{"formula": "CuAlTe2", "sg": "R3m, no. 160", "case": "+4.5% strain applied along the [1-100] axis", "xc": "r²SCAN-L", "volume [Å³ per atom]": 28.1}
{"formula": "CdHg4Se2STe2", "sg": "Cm, no. 8", "xc": "r2SCAN", "volume [Å³ per atom]": 30.9}
{"formula": "MgMnC2O6", "sg": "R-3", "case": "-0.5% biaxial strain in the (10-10) plane", "xc": "HSE06", "volume [Å³ per atom]": 9.8}
{"formula": "InGaS2", "sg": "R3m", "case": "-1% biaxial strain in the (0001) plane", "xc": "LDA", "volume [Å³ per atom]": 22.4}
{"formula": "MgGeN2", "sg": "R3m", "xc": "vdW-DF2", "volume [Å³ per atom]": 12.9}
{"formula": "SrCaSn4Se6", "sg": "C2/m", "xc": "PET-OMAD-S (machine-learned potential)", "volume [Å³ per atom]": 27.0}
{"formula": "Ba2SrAs2", "sg": "P-3m1, no. 164", "case": "biaxial ε∥ = +1.5%, (0001) plane", "xc": "r2SCAN", "volume [Å³ per atom]": 37.2}
{"formula": "Si5C3Ge2", "sg": "I-4m2", "case": "+1.6% biaxial strain in the (001) plane", "xc": "PET-OMAD-S (machine-learned potential)", "volume [Å³ per atom]": 14.0}
{"formula": "AlTaO4", "sg": "F-43m, no. 216", "xc": "SCAN", "volume [Å³ per atom]": 23.4, "observed": "AlTaO4 (C2/m): volume = 11.73 Å³/atom (diffraction)"}
{"formula": "HgBe4SSe4", "sg": "R3m, no. 160", "xc": "PBEsol", "volume [Å³ per atom]": 18.3}
{"formula": "Pt5InGa", "sg": "P4/mmm, no. 123", "xc": "TM", "volume [Å³ per atom]": 16.2}
{"formula": "ZnTe", "sg": "P-3m1, no. 164", "xc": "LDA", "volume [Å³ per atom]": 26.3, "observed": "ZnTe (F-43m): volume = 28.22 Å³/atom (diffraction)"}
{"formula": "zincblende BN", "case": "biaxial ε∥ = -1%, (111) plane", "xc": "GFN1-xTB (tight binding)", "volume [Å³ per atom]": 5.8, "observed": "unstrained BN (F-43m): volume = 5.91 Å³/atom (diffraction)"}
{"formula": "Mg2Hg4Se5S", "sg": "Cm, no. 8", "case": "biaxial ε∥ = -0.75%, (100) plane", "xc": "PBEsol", "volume [Å³ per atom]": 27.1}
{"formula": "Cu4SnGeS6", "sg": "Cm, no. 8", "xc": "N12", "volume [Å³ per atom]": 18.8}
{"formula": "AlNiCu2", "sg": "Pmm2, no. 25", "xc": "r2SCAN", "volume [Å³ per atom]": 11.7}
{"formula": "Cu4Hg2SiGeS8", "sg": "Pm, no. 6", "xc": "PBEsol", "volume [Å³ per atom]": 19.1}
{"formula": "La5C", "sg": "R-3m, no. 166", "xc": "PBEsol", "volume [Å³ per atom]": 30.4}
{"formula": "Mg2Pd3Sb", "sg": "P-3m1, no. 164", "case": "biaxial ε∥ = +1.2%, (0001) plane", "xc": "vdW-DF", "volume [Å³ per atom]": 18.3}
{"formula": "L12 PtCu3", "xc": "PBEsol", "volume [Å³ per atom]": 12.3}
{"formula": "ε-InSe", "case": "pressure: 2 GPa", "xc": "r²SCAN+D4", "volume [Å³ per atom]": 28.0}
{"formula": "alpha-PbO2-type GeO2", "sg": "Pbcn", "xc": "LAK", "volume [Å³ per atom]": 9.3, "observed": "GeO2 (P42/mnm): volume = 9.22 Å³/atom (diffraction)"}
{"formula": "MgZnPbSnS4", "sg": "P2/m, no. 10", "case": "+1.2% strain applied along the [010] axis", "xc": "PBEsol", "volume [Å³ per atom]": 20.7}
{"formula": "InAl2GaAs2Sb2", "sg": "Pm", "xc": "r2SCAN", "volume [Å³ per atom]": 27.3}
{"formula": "CsCl-type RhGa", "xc": "WC", "volume [Å³ per atom]": 13.7, "observed": "volume = 13.55 Å³/atom (diffraction)"}
{"formula": "L12 Ni3Fe", "xc": "HSE06", "volume [Å³ per atom]": 11.3, "observed": "volume = 11.14 Å³/atom (diffraction)"}
{"formula": "VSe", "sg": "P-6m2", "xc": "LAK", "volume [Å³ per atom]": 15.9, "observed": "VSe (P63/mmc): volume = 16.59 Å³/atom (diffraction)"}
{"formula": "RbNa2Sc3Se6", "sg": "Cm, no. 8", "xc": "r2SCAN", "volume [Å³ per atom]": 25.2}
{"formula": "HfSi2C3", "sg": "Pmm2, no. 25", "xc": "MS-B86bl", "volume [Å³ per atom]": 12.2}
{"formula": "PdB", "sg": "Cmcm, no. 63", "xc": "PBEsol", "volume [Å³ per atom]": 10.1}
{"formula": "SrMoF6", "sg": "I4/m, no. 87", "case": "-1% strain applied along the [110] axis", "xc": "r2SCAN", "volume [Å³ per atom]": 20.5}
{"formula": "Cd4BeSeTe4", "sg": "R3m, no. 160", "xc": "PBEsol", "volume [Å³ per atom]": 30.5}